crystal; space group; system; method; result; expt.
Cd6S5Se; P-3m1; substitutional As on the S site (As_S) (site 2 of 3), on 1 of 15 sublattice sites; MACE-MPA-0 (machine-learned potential); substitutional energy 1.4 eV; -
titanium(IV) oxide(B); C2/m; (100) face, film thickness 5.9 Å; LAK; electron affinity 4.5 eV; TiO2 (phase not stated): electron affinity 4.2 eV (approximate, solar cell photoanode)
NbRu3Al2; Cmmm; (010) face, film thickness 6.4 Å; PBEsol; WF 4.7 eV; -
half-Heusler HfNiSi; -; (110) face, film thickness 8.1 Å; PBEsol; electron affinity 3.9 eV; -
FeSb; Cmcm; P substituting for Sb, 1 in 16; PBEsol; substitutional energy -0.4 eV; -
lead hafnium oxide (PbHfO3); Amm2; -; PBEsol; average volume per atom 14 A^3/atom; PbHfO3 (Pbam): volume 14.12 Å³/atom (diffraction)
Hg2SSe; P3m1; (11-20) surface, 8.7 Å film; PBEsol; calculated min. direct gap 0.853 eV; -
hexagonal yttrium sesquioxide; P-3m1; -; PBEsol; "⟨ε_∞⟩ 4.502; mean long-wavelength refractive index 2.122; birefringence Δn (n_e − n_o) -0.042"; Y2O3 (Ia-3): electronic permittivity 3.7 (from n squared), refractive index 1.92 (mean index)
KH2P; P21/m; -; r2SCAN; conduction-band effective mass 0.67 m₀; -
Ta8C5; R-3m; -; PBEsol; density of states N(E) averaged over approximately E_F ± 0.4 eV 0.413 states/eV per atom; -
Hf3CN2; I4/mmm; neutral N on the C site (N_C), supercell size: 30 atoms; PBE; density of states N(E) averaged over approximately E_F ± 0.4 eV 0.246 states/eV per atom; -
hcp elemental magnesium; -; neutral monovacancy (Va_Mg), supercell size: 36 atoms; PBE; density of states N(E) averaged over approximately E_F ± 0.4 eV 0.414 states/eV per atom; -